Simulation summary

- NbSe2Br2 (C2/m): HISS+SOC calculated bandgap energy 2.23 eV
- Rh5PdSe8 (I-4m2), neutral Rh monovacancy (4-fold site), 28 atoms per supercell: DFT-r2SCAN average nearest-neighbor outward relaxation at the defect site 0.022 Å, largest displacement of a host atom 0.058 Å
- Sr2Pd4Zn5 (Fmmm), neutral Pd monovacancy, 33 atoms per supercell: DFT-PBEsol D(E) averaged from about 0.4 eV below to about 0.4 eV above E_F 0.379 states/eV per atom
- Sc7CoBr12 (R-3): DFT (LDA) calculated widest DOS gap near the Fermi level E_F 1.391 eV, calculated electronic gap between occupied and empty levels 0.183 eV
- MgZn3S3Se (P3m1), (11-20) surface, 7.8 Å film: MS1 ionization potential (IP) 6.18 eV
- ordered In0.5Ga0.5S0.125Se0.875 (P1), neutral Ga monovacancy (site 4 of 4), pure-element reservoirs, 32-atom supercell: r2SCAN+rVV10 (remark: doubtful: it includes the strain energy of another functional's geometry) defect formation enthalpy ΔH_f 2.56 eV
- BaPdRhGe2 (I-4m2), Pd-site In, 1 of 5 replaced: DFT-HSE06 substitutional energy 1.84 eV
- TiMoSi4 (C2/m), (001) slab, thickness t = 14.1 Å: DFT-HSE06 work function 4.32 eV
- Cd2HgSTe2 (I-4m2), I substituting for S, 1 in 5: DFT-HSE06 calculated widest DOS gap near the Fermi level E_F 0.759 eV, calculated electronic gap between occupied and empty levels 0.000 eV
- ilmenite-type calcium stannate, Ca-site Ti, 1 of 8 replaced: DFT-r2SCAN calculated widest DOS gap near the Fermi level E_F 3.693 eV, calculated electronic gap between occupied and empty levels 0.000 eV; vs experimental value: undoped CaSnO3 (R-3): band gap = 4.4 eV (powder, optical absorption)
- La2PdZnO6 (R-3), neutral La vacancy, 30-atom cell, from the pure elements: DFT-HSE06 defect formation enthalpy ΔH_f 13.17 eV
- magnesium chromate (C2/m), neutral O monovacancy (site 2 of 5), 24 atoms per supercell: PBEsol+DMFT highest long-lived on-site d-electron moment in the paramagnetic (PM) phase 2.055 μB, largest instantaneous d-shell moment m_inst 2.443 μB
- YNi2Cu4 (I4/mmm), (101) slab, thickness t = 3.8 Å: mBEEF work function 4.67 eV
- SrCa5Se6 (C2/m), (010) surface, 12.6 Å film: DFT-r2SCAN electron affinity 2.43 eV
- Zn6S5Se (C2), (100) slab, thickness t = 5.7 Å: r2SCAN+SOC (remark: doubtful: it includes the strain energy of another functional's geometry) surface energy γ 0.58 J/m2
- SrRuCoAs2 (I-4m2), neutral Sr monovacancy, 25 atoms per supercell: BEEF-vdW D(E) averaged from about 0.4 eV below to about 0.4 eV above E_F 0.437 states/eV per atom